Simulation summary

Within the study of doping limits (r2SCAN, against HSE06's band edges), Sn3SiO5 [Cc] is found to have an n-type Fermi-level limit below EC of 0.71 eV and a p-type Fermi level limit above Ev of 0.42 eV.
Within r²SCAN, the (210) facet of TaRhGe [Pnma] is found to have a specific surface energy of 2.0 J/m².
The (001) facet of Sr4Ta3O10 [I4/mmm] was studied in RPBE, where its Ead of H using RPBE equals -0.57 eV.
PdPt2Te6 [P-31m] was studied in r2SCAN+rVV10, where its bulk modulus B0 equals 58 GPa.
Hf3AlC2 MAX phase (pH: 7) was studied in a Pourbaix diagram (r2SCAN, with tabulated energies of ions and oxides), where its Gibbs free energy relative to the stable Pourbaix phases at 1.23 V and pH 7 equals 7.58 eV atom⁻¹, its mole fraction of constituent elements other than O and H leached or evolved as gas at 1.23 V, pH 7 equals 33 % and its volume of oxygen-bearing solid decomposition products relative to the original volume at 1.23 V and pH 7 equals 1.6.
TiVCu [P4/nmm] was studied in r²SCAN, where its rigidity modulus equals 61 GPa and its elastic modulus (E) equals 158 GPa.
ordered In0.75Al0.25P [P-4m2] was studied in r²SCAN, where its bulk modulus B0 equals 74 GPa.
PdTeSe [P-3m1] was studied in optB86b-vdW, where its net spin moment equals 0.0 μB per atom.
Within HSE06+D3, Mg2Ga2Se5 [P-3m1] is found to have a calculated direct band gap of 1.53 eV, a calculated Eg (with SOC) of 1.39 eV, a mass density of 4.83 g/cm³ and a ΔE vs. competing phases of 7 meV/atom.
ilmenite-type NiMnO3 [R-3] was studied in r2SCAN+U, where its mean atomic volume equals 9 Å³/atom.
Within r²SCAN, Y4AlSe2 [R-3m] is found to have a bulk modulus B0 of 64 GPa.
Within r2SCAN+rVV10, a neutral vacancy on the Se sublattice in CsSnTeSe2 [P-1] is found to have a ΔM_tot per vacancy of 0.00 Bohr magnetons.
Within HSE06, YAlN2 [Pna21] is found to have a calculated electronic band gap of 3.5 eV.
Within HSE06, Bi3InO6 [R-3] is found to have a calculated direct band gap of 3.36 eV.
UCoGa [P-62m] was studied in r2SCAN, from the Fermi surface, where its average Drude plasma frequency equals 2.55 eV.
The (01-11) facet of HfMnSb2 [P-3m1] was studied in r²SCAN, where its specific surface energy equals 0.8 J/m².